[revPBE] GaAl2N3 (P3m1), in the unit cell of InAl2N3: calculated smallest direct gap = 2.259 eV; vs measured: GaAl2N3 (alloy, P63mc): band gap 4.87 eV (film, optical transmittance and reflectance)
[revPBE] AlF3 (Pm-3m), -3% biaxial strain in the (001) plane, other dimensions held: calculated smallest direct gap = 9.032 eV; vs measured: unstrained AlF3 (R-3c): band gap 11.0 eV (approximate value)
[HSE06@PBE] Li2AgAs (Cmcm), in the unit cell of Li2AgSb: calculated smallest direct gap = 0.926 eV
[PBE+SOC] Pb2SnSe2Te (Immm) (remark: doubtful: the gap is so narrow that the bands may be crossed or inverted): calculated smallest direct gap = 0.246 eV
[RPBE] NaLiTaNbO6 (R3), +0.5% axial strain in the [1-100] direction: calculated smallest direct gap = 3.137 eV
[HSE] Hf2SnSiO8 (Cmm2): calculated smallest direct gap = 4.430 eV
[HSE] In4Se3S (P3m1), -2% biaxial strain in the (0001) plane: calculated smallest direct gap = 1.565 eV
[GGA-PBEsol] Ge2ZrTiO6 (Fm-3m): calculated smallest direct gap = 1.675 eV
[r²SCAN] Al4P3As (Amm2): calculated smallest direct gap = 1.811 eV
[LDA] M'-yttrium orthotantalate, Pc starting geometry: calculated smallest direct gap = 4.323 eV; vs measured: YTaO4 (C2/c): optical gap 5.0 eV (single crystal, absorption edge from Tauc plots of polarized transmittance)
[HSE] AlB3N4 (Imm2): calculated smallest direct gap = 4.424 eV
[GW (G0W0 from PBEsol)] GaAlO3 (R3c), +1% biaxial strain in the (0001) plane: calculated smallest direct gap = 6.383 eV; vs measured: GaAlO3 (alloy, R-3c): band gap 6.45 eV (film, XPS energy-loss onset)
[GGA-PBE] baddeleyite-type hafnium dioxide: calculated smallest direct gap = 3.974 eV; vs measured: smallest direct gap 5.61 eV (monoclinic, powder, 300 K, diffuse reflectance)
[HSE06@PBE] CaCd2P2 (P-3m1), -1.6% uniaxial strain along [11-20]: calculated smallest direct gap = 1.645 eV; vs measured: unstrained CaCd2P2 (P-3m1): band gap 1.58 eV (powder, photoluminescence)
[GGA-PBEsol] zinc-blende aluminium phosphide (F-43m), applied [110]–[001] shear of +2.25%: calculated smallest direct gap = 3.001 eV; vs measured: unstrained AlP (cubic, F-43m): smallest direct gap 3.6 eV (4.2 K, at Γ point)
[HSE06@PBE] lanthanum gallium oxide (Pm-3m): calculated smallest direct gap = 5.325 eV; vs measured: LaGaO3 (orthorhombic perovskite, Pnma): band gap 4.4 eV